First-principles data

1. sodium calcium aluminum silicide NaCa₂Al₃Si₃ (P6̄2m): DFT-r2SCAN average volume per atom 22.7 Å³ per atom
2. CaTi2O4-type Fe₃O₄: DFT-r2SCAN average volume per atom 9.6 Å³ per atom [measured: Fe3O4 (Fd-3m): volume = 10.56 Å³/atom (diffraction)]